DFT results

| compound | symmetry | theory | calculated band gap [eV] | measured |
|---|---|---|---|---|
| Be2PtS3 | P-4m2 | HSE06 | 2.03 | - |
| K2Cd3Cl8 | R-3m | HSE06 | 5.10 | - |
| BaThO3 | Pm-3m | r2SCAN | 3.71 | - |
| Rb3InV2O8 | P-3m1 | r2SCAN | 3.90 | - |
| BiIrSe | P213 | HSE06 | 1.18 | - |
| LiPt2P | Fm-3m | r2SCAN | 0.00 | - |
| beryllium carbonate | Ama2 | HSE06 | 7.82 | - |
| Ba(CN)2 | P42/nmc | HSE06 | 5.91 | - |
| FeVMoO7 | R-3 | r2SCAN+U | 2.67 | - |
| Li3RhO3 | P-31c | r2SCAN | 1.78 | - |
| KCaBiI6 | R3 | HSE06 | 3.25 | - |
| Th6InAlC2 | Fm-3m | r2SCAN | 0.00 | - |
| Cs3Pb3Bi | P-1 | HSE06 | 1.05 | - |
| BaAg2(CN)4 | I4/mmm | r2SCAN | 1.86 | - |
| V2AsCl | R-3m | HSE06 | 2.42 | - |
| K2Mg2BiSb | P4mm | rev-vdW-DF2 | 0.85 | - |
| LuAgOSe | R-3m | HSE06 | 1.05 | - |
| Cs3YBr6 | P42/m | r2SCAN+rVV10 | 4.64 | - |
| KAgHgS2 | I-4m2 | HSE06 | 1.14 | - |
| ordered CsLiO2H | Immm | HSE06 | 3.96 | - |
| KSnSb | P63mc | PBE | 0.23 | band gap 0.54 eV (powder, diffuse reflectance) |
| Pb2BiO2(AsO4) | Cmc21 | HSE06 | 3.83 | - |
| MgSnP2 | Pna21 | HSE06 | 2.18 | - |
| NiBe2B2 | Pnnm | PBE | 0.00 | - |